Calculated properties

Compound; Space group; System; experiment; Theory; Remark; Result
copper; -; pressurized to 6 GPa; "Cu (Fm-3m) at ambient pressure: longitudinal speed of sound = 4.66 km/s (sheet, grade M-1, acoustic wave velocities), transverse speed of sound = 2.27 km/s (298 K), Debye temperature = 343 K (compiled low-temperature limit); Cu (fcc, Fm-3m) at ambient pressure: C44 = 75.7 GPa, Poisson's ratio = 0.33 (polycrystal)"; GGA-PBEsol; -; "elastic constant C44 105.2 GPa; Poisson's ratio (Hill average) 0.347; longitudinal speed of sound in a polycrystal 5.429 km/s; transverse speed of sound in a polycrystal 2.628 km/s; elastic Debye temperature 395.7 K"
NaHgF2; R-3m; -; -; SevenNet-l3i5 (machine-learned potential); doubtful: it relaxed to a cell whose proportions differ from the given one's by over 8%; "elastic constant C11 31.09 GPa; elastic constant C12 18.98 GPa; elastic constant C13 29.07 GPa; elastic constant C33 77.29 GPa; elastic constant C44 -0.13 GPa"
tantalum tungsten nitride Ta2WN3; #189; -; -; GGA-PBEsol; -; "elastic constant C33 647.1 GPa; elastic constant C44 164.2 GPa; Drude plasma energy (mean over directions) 4.470 eV; Drude plasma energy (in the basal plane) 3.899 eV; Drude plasma energy (along c) 5.435 eV; resistivity times mean free path, ρλ (mean over directions) 11.67 10⁻¹⁶ Ω m²"
K4HgP2; R-3m; -; -; PBE0@PBE; -; calculated smallest direct gap 2.413 eV
RuWMo2; Fm-3m; -; -; PET-MAD-S 1.6 (machine-learned potential); -; "longitudinal speed of sound in a polycrystal 4.746 km/s; transverse speed of sound in a polycrystal 2.202 km/s; elastic Debye temperature 297.6 K"
zinc mercury selenide ZnHgSe2; #156; -; -; Stillinger-Weber (force field); -; bulk modulus 59 GPa
tungsten phosphide; #194; -; WP (Pnma): electron–phonon coupling constant = 0.453 (single crystal, by McMillan's formula, McMillan formula); GGA-PBEsol; doubtful; electron-phonon coupling constant λ 0.528
indium gallium phosphide InGa3P4; #115; -; -; GGA-PBEsol; -; "lowest optical phonon at the zone centre (negative if imaginary) 67.49 cm⁻¹; mean lattice thermal conductivity at 300 K 43.28 W/(m K); lattice thermal conductivity across the c axis at 300 K 48.40 W/(m K); lattice thermal conductivity along the c axis at 300 K 33.05 W/(m K); mean lattice thermal conductivity at 300 K with a single isotope of each element 45.46 W/(m K)"
intermetallic TaAl; #123; -; -; optB88-vdW; -; "density of states within about 0.2 eV of the Fermi level 0.383 states/eV per atom; mean Fermi velocity 5.969 10⁵ m/s; Drude plasma energy (mean over directions) 5.279 eV; Drude plasma energy (in the basal plane) 4.691 eV; Drude plasma energy (along c) 6.292 eV; resistivity times mean free path, ρλ (mean over directions) 12.96 10⁻¹⁶ Ω m²"
TiNiGe half-Heusler; -; -; -; PET-OMat-S (machine-learned potential); -; "lowest optical phonon at the zone centre (negative if imaginary) 235.1 cm⁻¹; mean lattice thermal conductivity at 300 K 19.40 W/(m K); mean lattice thermal conductivity at 300 K with a single isotope of each element 21.45 W/(m K)"
mercury zinc sulfide HgZnS2; #160; with the lattice vectors of CdZnS2; -; r2SCAN+rVV10; -; calculated smallest direct gap 0.831 eV
HfZrN2; P4/mmm; -; -; optB88-vdW; -; "density of states within about 0.2 eV of the Fermi level 0.317 states/eV per atom; mean Fermi velocity 9.959 10⁵ m/s"